Computed values

Q: What does MS2 give for InAl3AsP3 (Pmm2) (remark: doubtful: it includes the strain energy of another functional's geometry)?
A: The enthalpy of mixing ΔH$_{mix}$ from the Pmm2 end members InAl$_3$As$_4$ and InAl$_3$P$_4$ is 6.872 meV atom⁻¹.

Task: estimate the SOGGA result for a neutral Ge vacancy in CaPdPtGe2 (I-4m2) (25-atom cell, from the pure elements) (remark: doubtful: it includes the strain energy of another functional's geometry).
Answer: defect formation energy 1.79 eV

Task: estimate the PBEsol result for a neutral Rh-on-Pd antisite in GaZnPdRh (P4mm, no. 99) (32-atom cell, from the pure elements).
Answer: defect formation energy -0.11 eV

In the lab, bulk PbSbO2I (alloy, I4/mmm) shows a band gap of 2.48 eV (UV/Vis diffuse reflectance).
Task: estimate the HSE06 result for PbSbO$_2$I (0 1 0) (P2$_1$/m, no. 11) (10.6 Å film).
Answer: calculated E$_g$^dir 3.345 eV

Task: estimate the MS-PBEl result for InIr$_2$Ti (I4/mmm, no. 139) (remark: doubtful: it includes the strain energy of another functional's geometry).
Answer: formation energy from the elements -0.59 eV atom⁻¹

Q: What does r2SCAN+D3(BJ) give for an isolated sheet of WNb$_2$S$_5$Se (Cm, no. 8) (1 layer)?
A: The mean NN distance is 2.439 Å, the thickness t measured between outermost atomic centres is 3.266 Å, the length of lattice vector a is 5.738 Å and the b-axis length is 9.917 Å.

Task: estimate the r2SCAN result for Tl$_3$CO$_3$F (P6$_3$/m, no. 176).
Answer: calculated largest energy gap near the Fermi level 2.937 eV and calculated energy gap between occupied and unoccupied states 2.937 eV

Q: What does SOGGA give for Ge-site Co in ZnCu$_2$GeTe$_4$ (I$\bar{4}$2m, no. 121) (1 in 4) (remark: doubtful: the moment doesn't fit the electron count, so bands are partly filled on this k-mesh)?
A: The net spin magnetic moment per cell is 2.11 Bohr magnetons and the highest spin magnetic moment among all atomic sites is 1.443 Bohr magnetons.

Task: estimate the PBEsol result for O-site P (2-fold site) in Ba$_3$As$_2$O$_8$ (R$\bar{3}$m, no. 166) (1 in 16).
Answer: net spin magnetic moment per cell 1.001 Bohr magnetons

Q: What does HSE06 give for SrCaSi4 (I-4m2)?
A: The calculated band-gap energy is 0.00 eV.

Q: What does PET-OMat-S (machine-learned potential) give for the neutral Hg vacancy in SnHgBaS$_4$ (Ama2, no. 40) (28-atom cell, from the pure elements)?
A: The defect formation energy is 2.65 eV.

Q: What does HSE06 give for Cu$_2$Ca$_2$Si (C2/c, no. 15)?
A: The calculated band-gap energy is 0.00 eV.

Task: estimate the LDA result for an isolated sheet of ScBr$_3$.
Answer: calculated largest energy gap near the Fermi level 2.852 eV and calculated energy gap between occupied and unoccupied states 2.852 eV

Q: What does r2SCAN give for Mo$_3$Ti$_5$N$_4$ (Pmm2, no. 25)?
A: The length of lattice vector a is 4.150 Å, the b-axis length is 4.272 Å and the lattice parameter c is 8.293 Å.

Q: What does HSE06 give for the (001) surface of WV2O6 (P42/mnm) (12.9 Å film)?
A: The magnetic moment is 0.44 Bohr magnetons per atom.

Task: estimate the r2SCAN result for Y4Ni6TlInGe8 (I-42m).
Answer: volume 17.3 Å³/atom

Task: estimate the PBEsol result for Zr$_2$Ge (1 0 0) (I4/mmm, no. 139) (7.8 Å film).
Answer: E$_{vac}$ − E$_F$ 3.63 eV

Q: What does r2SCAN give for Pt3Sn (P63/mmc)?
A: The DOS near E$_F$ (about ±0.2 eV) is 0.530 states/eV per atom.

Q: What does r2SCAN+rVV10 give for Si substituting for Ga in MgLaPd2Ga (I-4m2) (1 in 5)?
A: The substitution energy E$_{sub}$ is 0.08 eV.

Q: What does HSE06 give for Al$_3$InP$_2$Sb$_2$ (C2, no. 5)?
A: The directionally averaged hole effective mass (harmonic mean) is 0.261 m_e.

Task: estimate the r2SCANh result for PdSiS3 (C2/m).
Answer: calculated largest energy gap near the Fermi level 2.051 eV and calculated energy gap between occupied and unoccupied states 2.051 eV

Q: What does HSE06 give for a neutral In-on-Al antisite (site 1 of 2) in Al$_2$InSc$_2$N$_5$ (Imm2, no. 44) (50-atom cell, from the pure elements)?
A: The defect formation energy is 3.35 eV.

Task: estimate the r2SCAN result for Ti-site Mg in W$_7$Ti (Im$\bar{3}$m, no. 229) (1 in 4).
Answer: length of lattice vector a 6.331 Å, average distance from the dopant site to its 8 nearest neighbors 2.766 Å and ΔV$_{atom}$/V$_{atom}$ 0.256 %

Q: What does r2SCAN give for the neutral Sn vacancy (site 3 of 6) in Sn$_6$Ge$_3$Si (Cm, no. 8) (30-atom cell)?
A: The DOS near E$_F$ (about ±0.4 eV) is 0.243 states/eV per atom.

Q: What does HSE12s give for Au-site Cd (next to 7 Ag, 3 Au and 2 Sn) in Sn$_2$Ag$_5$Au$_5$ (C2/m, no. 12) (1 in 15)?
A: The DOS near E$_F$ (about ±0.4 eV) is 0.234 states/eV per atom.

Q: What does SOGGA give for an isolated sheet of PbInClI$_2$ (Cmcm, no. 63) (3 layers)?
A: The electron affinity (EA) is 3.28 eV.

Task: estimate the LDA result for the (101) surface of MoCr8 (I4/mmm) (8.1 Å film) (remark: doubtful: it includes the strain energy of another functional's geometry).
Answer: surface energy 3.91 J/m2

When CdGeP2 (I-42d) is measured, the volume is 22.15 Å³/atom (diffraction).
Q: What does MS2 give for chalcopyrite CdGeP2 (I-42d)?
A: The volume is 22.5 Å³/atom.

Task: estimate the EAM (force field) result for PdPt$_4$Co (P4/mmm, no. 123).
Answer: volume 14.2 Å³/atom

Q: What does HSE06 give for the neutral Ga vacancy in GaHf$_4$N$_2$ (P2$_1$/m, no. 11) (28-atom cell)?
A: The DOS near E$_F$ (about ±0.4 eV) is 0.268 states/eV per atom.

Task: estimate the PBEsol result for Li$_4$SeO$_5$ (0 0 1) (C2/c, no. 15) (7.8 Å film).
Answer: electron affinity (EA) 2.70 eV

Task: estimate the PBEsol result for Ag4Cd2SiGeS4Se4 (Amm2).
Answer: enthalpy of mixing ΔH$_{mix}$ from the Fmm2 end members Ag$_2$CdSiS$_2$Se$_2$ and Ag$_2$CdGeS$_2$Se$_2$ 0.768 meV atom⁻¹